Calculated properties

Al<sub>2</sub>Ru<sub>3</sub>Gd<sub>5</sub> [No. 199] was studied in PBE+U, where its net spin moment equals 3.6 μB/atom. RuBiLaScO<sub>6</sub> [No. 146] was studied in DFT-PBEsol, where its net spin moment equals 0.1 μB/atom. NiAs-type CrSb [P63/mmc] (spins ferromagnetic) was studied in PW91, where its net spin moment equals 1.4 μB/atom. vanadium dioxide(R) (-3.6% axial strain along [001] at fixed cross-section) was studied in DFT-PBE, where its net spin moment equals 0.3 μB/atom. Au<sub>2</sub>MnLa [No. 123] was studied in DFT-PBEsol, where its net spin moment equals 1.0 μB/atom. A free-standing 2D crystal of NiCoO<sub>4</sub> (+2% uniaxial strain along the shortest lattice vector) was studied in DFT-PBEsol, where its net spin moment equals 0.2 μB/atom. Ru<sub>2</sub>Mn<sub>3</sub>Ge<sub>3</sub> [No. 63] was studied in DFT-PBE, where its net spin moment equals 0.0 μB/atom. Within DFT-PBEsol, FePtPdNi [Pmmm] is found to have a net spin moment of 1.2 μB/atom. Within WC, FeNi [No. 221] is found to have a net spin moment of 1.7 μB/atom. As measured, FeNi (alloy, Fm-3m) has a saturation moment per atom of 1.64 μB (magnetic induction). Within DFT-PBEsol, VMg<sub>14</sub>Na [No. 187] is found to have a net spin moment of 0.2 μB/atom. SnVS<sub>2</sub>Se<sub>2</sub> [No. 156] ((0001) plane strained biaxially by -0.8%) was studied in PBE+D3(BJ), where its net spin moment equals 0.2 μB/atom. Within DFT (r2SCAN), RuCo<sub>2</sub>O<sub>4</sub> [No. 74] is found to have a net spin moment of 0.4 μB/atom. VSnSe4 [P2/m] (-4.5% uniaxial strain along [010], other dimensions held) was studied in rVV10, where its net spin moment equals 0.0 μB/atom. Within DFT-PBE, HgMnS2 [Cm] (-0.8% biaxial strain in the (001) plane) is found to have a net spin moment of 0.0 μB/atom. Within DFT (LDA), CoCu [Pm-3m] (at 10 GPa) is found to have a net spin moment of 0.7 μB/atom. Fe<sub>3</sub>Li<sub>2</sub>TeO<sub>8</sub> [No. 186] was studied in DFT (r2SCAN) (remark: doubtful: the cell isn't fully relaxed), where its net spin moment equals 1.0 μB/atom.